DFT results

crystal; symmetry; case; functional; volume [Å³ per atom]; observed
C4H10N2O4; P212121; -1.5% biaxial strain in the (001) plane; r2SCAN+D3(BJ); 7.6; unstrained C4H10N2O4 (P212121): volume = 8.11 Å³/atom (diffraction)